Task: estimate the WC result for MgHgSi₂S₅O [P1, No. 1].
Answer: volume per atom 17.5 Å³/atom

Q: What does r²SCAN give for rutile tin(IV) oxide [P4₂/mnm, No. 136]?
A: The volume per atom is 12.1 Å³/atom.
When SnO2 (P42/mnm) is measured, the volume is 11.92 Å³/atom (diffraction).